Computed values

Within DFT-r2SCAN, MnCoNiZn in F-43m, no. 216 is found to have a mass density of 8.436 g/cm³, a mean distance to the closest neighbouring atom of 2.478 Å, a length of lattice vector a of 5.722 Å and a Zn-site bond length averaged over the 8 nearest neighbours of 2.478 Å. FeAl in Imma, no. 74 was studied in WC, where its net magnetization equals 0.91 μB per atom. Within DFT-PBEsol, TaTiGe in Fmmm (remark: without LO-TO splitting) is found to have an ω<sub>max</sub>(Γ) of 334 cm-1. MgCd5 in P-62m was studied in DFT-r2SCAN, where its mass density equals 7.593 g/cm³, its mean distance to the closest neighbouring atom equals 3.006 Å, its length of lattice vector a equals 5.211 Å, its unit-cell edge length c equals 5.452 Å and its Cd-site bond length averaged over the 12 nearest neighbours equals 3.121 Å. Sr<sub>2</sub>F<sub>2</sub>ClBr in P4mm, no. 99 (constrained to the Ba<sub>2</sub>F<sub>2</sub>ClBr lattice) was studied in WC, where its theoretical E<sub>gap</sub> equals 4.58 eV. Al3BN2P2 in P3m1 was studied in DFT-PBEsol, where its atomic volume equals 13.1 Å^3/atom. Within DFT-HSE06, La<sub>3</sub>Cu<sub>2</sub> in Fmmm, no. 69 is found to have an atomic volume of 27.9 Å^3/atom. Te<sub>4</sub>O<sub>4</sub>Se<sub>3</sub>S in Cm, no. 8 was studied in DFT (LDA), where its hole conductivity effective mass (directional harmonic mean) equals 0.698 m0. PtS in R3m was studied in DFT-r2SCAN, where its wavenumber of the lowest-lying optical phonon at the Brillouin zone centre (negative if imaginary) equals 79.65 cm-1. PdAg<sub>3</sub>N in Pm-3m, no. 221 was studied in DFT-PBEsol (remark: doubtful), where its electron-phonon coupling parameter equals 0.074 and its mean free path of electrons at 300 K equals 26.20 nm. W<sub>4</sub>Nb<sub>3</sub>Mo in Cm, no. 8 (-0.75% biaxial strain parallel to (001)) was studied in r²SCAN+D3(BJ), where its D(E) averaged from about 0.2 eV below to about 0.2 eV above E<sub>F</sub> equals 0.454 states/eV per atom, its E(ε) − E(0) equals 2.270 meV/atom and its ⟨σ<sub>∥</sub>⟩ (tension positive) equals -2.881 GPa. In the lab, GaSe (P63/mmc) shows a volume of 24.24 Å³/atom (diffraction). γ-GaSe in R3m, no. 160 was studied in r²SCAN+D3(BJ), where its atomic volume equals 24.5 Å^3/atom. Within MS-B86bl, Cu<sub>3</sub>Cd in Pm-3m, no. 221 (constrained to the Au<sub>3</sub>Cd lattice) (remark: doubtful) is found to have a mean carrier speed at the Fermi energy of 10.42 10⁵ m/s. BeCdGeS3O in P1 (+2% biaxial strain in the (010) plane, other dimensions held) was studied in DFT-PBEsol, where its static dielectric constant κ equals 10.3. WMo<sub>2</sub>Cr in F-43m, no. 216 was studied in BEEF-vdW, where its wavenumber of the lowest-lying optical phonon at the Brillouin zone centre (negative if imaginary) equals 181.6 cm-1. Within DFT-PBEsol, Sc4PAsBiSb in P2/m is found to have an atomic volume of 21.9 Å^3/atom.